Simulation summary

Ga1 In3 P2 Sb2 [Fmm2]; PBE+D3(BJ); computed band gap: 0.00 eV
silicon (Si), (111) slab, 6.3-Å-thick slab passivated with hydrogen; PBE0@PBE; computed band gap: 2.74 eV [measured: bulk Si (diamond, Fd-3m): band gap 1.12 eV (300 K)]
Fe4 Ni1, film with its surfaces parallel to the (100) planes, slab thickness ca. 12 Å, Miller indices {211} in the underlying cubic lattice, Ru substitution at the outermost Fe positions; PBE+rVV10L; computed band gap: 0.00 eV
monoclinic zirconia(010) surface, 7.9 Å slab; HSE06@PBE; computed band gap: 3.58 eV [measured: bulk ZrO2 (P21/c): band gap 5.5 eV]
A-type Y2O3 [P-3m1]; HSE06@PBE; computed band gap: 5.96 eV [measured: Y2O3 (Ia-3): band gap 5.6 eV (approximate)]
orthorhombic NaO4Cl [Cmcm], (001) surface, 10.7 Å film; PBEsol; computed band gap: 5.52 eV
CuPt-ordered In$_{0.5}$Ga$_{0.5}$P(11$\bar{2}$0) surface, 4.0 Å slab; HSE06@PBE; computed band gap: 2.53 eV [measured: bulk In0.5Ga0.5P (CuPt-ordered, R3m): band gap 1.85 eV (298 K, ordered alloy, smallest gap observed)]
ordered Sn$_{0.5}$Si$_{0.5}$O$_2$(010) surface [Cmmm], 6.5 Å slab; PBE0@PBE; computed band gap: 3.91 eV
Bi1 S4 Sb1 Sn1 [R3m], two-dimensional (2D) nanosheet, N = 2 layers; GLLB-SC; computed band gap: 1.16 eV
YTaO4 [P2/c], (010) surface, 16.1 Å film; LDA; computed band gap: 4.15 eV [measured: YTaO4 (P2/c): optical gap 5.1 eV (at an unstated temperature, from absorption and luminescence, on a powder)]
H6 Mg1 Sr2, film with its surfaces parallel to the (10$\bar{1}$0) planes, thickness t ≈ 9 Å (ordered-cell indices); HSE06@PBE; computed band gap: 2.42 eV
cesium tin iodide (CsSnI$_3$) [Pnma]; r²SCAN; computed band gap: 2.35 eV